Calculated properties

Formula	Space group	observed	Theory	Remark	Volume per atom [Å3/atom]
NaCu4S4	P-3m1	-	CHGNet 0.3.0 (machine-learned potential)	-	17.0
NbRh3In2	P4/mmm	-	GGA-PBEsol	-	15.9
Y2FeAl6	Fm-3m, No. 225	-	MACE-MPA-0 (machine-learned potential)	-	18.2
Mg6ZrSc7	Amm2, No. 38	-	r²SCAN	-	23.6
ScNbN2	P63/mmc, No. 194	-	GGA-PBEsol	-	10.6
WRhNi2	P4/mmm, No. 123	-	HSE	-	12.4
Sn2CdTe3	Fmmm, No. 69	-	HSE	-	30.7
Ta2NbW5	I4/mmm, No. 139	-	r²SCAN	-	16.5
WMoSTeSe2	Cm	-	r2SCAN+D3(BJ)	-	21.4
La3Pd2Pt2Ga4	Immm, No. 71	-	PET-MAD-S 1.6 (machine-learned potential)	-	21.5
TiCo5	Cmmm, No. 65	-	r²SCAN	doubtful	11.4
Cs2BaCdAs2	P-4m2	-	GGA-PBEsol	-	36.4
CsLiCdSe2	I-4m2	-	GGA-PBEsol	-	27.6
Cu3AuLi16	I4/m, No. 87	-	r²SCAN	-	16.0
Ba2PbBr3I3	P-62m, No. 189	-	AM05	-	35.1
MgScPd4Ga2	R-3m	-	r²SCAN	-	15.4
ordered InGa0.5Al0.5S3	C2/c, No. 15	-	HSE	-	23.4
CaNi4Ga6	P-6m2, No. 187	-	GGA-PBEsol	-	14.5
RhNi3Pt	Cm, No. 8	-	r²SCAN	-	12.4
Sc2VC2	C2/c, No. 15	-	MACE-MPA-0 (machine-learned potential)	-	13.5
silver indium selenide	Pna21, No. 33	AgInSe2 (I-42d): volume = 27.00 Å³/atom (diffraction)	r2SCAN+rVV10	-	27.6
BaIr2GaSn	P4/nmm, No. 129	-	r²SCAN	-	21.7
ordered Mg0.5Zn0.5Te	Fdd2, No. 43	-	r²SCAN	-	31.1
D022 VPt3	-	volume = 14.36 Å³/atom (diffraction)	MACE-MPA-0 (machine-learned potential)	-	15.0
Fr2SnI4	I4/mmm, No. 139	-	HSE	-	54.8
Ti2Te5Se	Pm	-	rev-vdW-DF2	-	25.7
PtCu2	P-3m1, No. 164	-	PET-MAD-S 1.6 (machine-learned potential)	-	13.0
MgAg2Cu	I-4m2, No. 119	-	EAM (force field)	-	17.0
PtNi5	P4/mmm	-	r2SCAN+rVV10	-	11.4
Ti4MoNi	P4/mmm, No. 123	-	r2SCAN+rVV10	-	15.2
CsBC2F8	P21/m, No. 11	volume = 15.45 Å³/atom (diffraction)	GGA-PBEsol	-	15.3
Ba2TiSnO6	Fm-3m, No. 225	-	PET-OMat-S (machine-learned potential)	-	13.9